DFT results

Calculations on Al$_3$Ga$_5$N$_8$ (space group Cm) (Cm atomic arrangement with 58% mixed pairs) with LDA (remark: doubtful: it includes the strain energy of another functional's geometry) yield a ΔE$_f$ of -1.07 eV per atom.
With r2SCAN, we obtain for Zn$_4$CdSnO$_6$ (space group Cm) (remark: doubtful: it includes the strain energy of another functional's geometry) a ΔE$_f$ of -1.38 eV per atom.
With PBEsol, we obtain for Ga$_2$BaB$_2$ (space group I4/mmm) (remark: doubtful: it includes the strain energy of another functional's geometry) a ΔE$_f$ of 0.25 eV per atom.
With PBEsol, we obtain for Hf$_2$LaNaO$_6$ (space group P4/mmm) a ΔE$_f$ of -3.38 eV per atom.
Calculations on Co$_2$Ta (space group Fd-3m) with r2SCAN (remark: doubtful) yield a ΔE$_f$ of -0.12 eV per atom.
Calculations on Sr2ZrTiO6 (space group I4/m) with PBE (remark: doubtful: it includes the strain energy of another functional's geometry) yield a ΔE$_f$ of -3.19 eV per atom.
With PET-OMat-S (machine-learned potential), we obtain for ZnAu$_3$ (space group Pm-3m) a ΔE$_f$ of -0.15 eV per atom.
Calculations on HfCrN$_2$ (space group P4/mmm) with LDA (remark: doubtful: it includes the strain energy of another functional's geometry) yield a ΔE$_f$ of -1.33 eV per atom.
With r2SCAN, we obtain for Ge3Si (space group P-4m2) (remark: doubtful: it includes the strain energy of another functional's geometry) a ΔE$_f$ of 0.01 eV per atom.
With revPBE, we obtain for Ti$_2$PbCaO$_6$ (space group P4mm) (remark: doubtful: it includes the strain energy of another functional's geometry) a ΔE$_f$ of -2.53 eV per atom.
With rVV10, we obtain for ScB$_2$N$_3$ (space group C2/m) a ΔE$_f$ of -1.02 eV per atom.
With rev-vdW-DF2, we obtain for Ge$_4$SSe$_2$Te (space group Pm) a ΔE$_f$ of -0.22 eV per atom.
Calculations on ZrReS2Se2 (space group P-6m2) with rev-vdW-DF2 yield a ΔE$_f$ of -0.72 eV per atom.
Calculations on CsCl-type cobalt monosilicide with PBEsol yield a ΔE$_f$ of -0.50 eV per atom. As measured, CoSi (FeSi type, P213) has a formation enthalpy of -24 kcal/mol.
Calculations on AgCu2Ti2 (space group R3m) with PET-OMat-S (machine-learned potential) yield a ΔE$_f$ of 0.10 eV per atom.
With PBE, we obtain for PbMgSe2 (space group P-6m2) (remark: doubtful: it includes the strain energy of another functional's geometry) a ΔE$_f$ of -0.61 eV per atom.
Calculations on Ga$_3$In$_2$P$_2$As$_3$ (space group Cm) with PBEsol yield a ΔE$_f$ of -0.27 eV per atom.
Calculations on NiCoZrSi$_2$ (space group I-4m2) with PET-OMat-S (machine-learned potential) yield a ΔE$_f$ of -0.79 eV per atom.
With MACE-MPA-0 (machine-learned potential), we obtain for AlCu (space group P3m1) a ΔE$_f$ of -0.07 eV per atom. Measurements on AlCu (C2/m) find a formation enthalpy of -9.8 kcal/mol, or -0.212 eV/atom (298 K).
Calculations on orthorhombic silicon(IV) selenide with rev-vdW-DF2 (remark: doubtful) yield a ΔE$_f$ of -0.37 eV per atom. As measured, it has a formation enthalpy of -180 kJ/mol (298 K, thermochemical tables).
With r2SCAN, we obtain for Hf$_2$BiKS$_6$ (space group P4/mmm) a ΔE$_f$ of -1.20 eV per atom.
With revPBE, we obtain for Al$_2$YGe$_2$ (space group P-3m1) a ΔE$_f$ of -0.40 eV per atom.
With r2SCAN, we obtain for Ga$_4$Mo$_3$Ti$_3$ (space group Amm2) (remark: doubtful: it includes the strain energy of another functional's geometry) a ΔE$_f$ of -0.35 eV per atom.
Calculations on PbHfSrBaO$_6$ (space group F-43m) with SevenNet-l3i5 (machine-learned potential) yield a ΔE$_f$ of -2.52 eV per atom.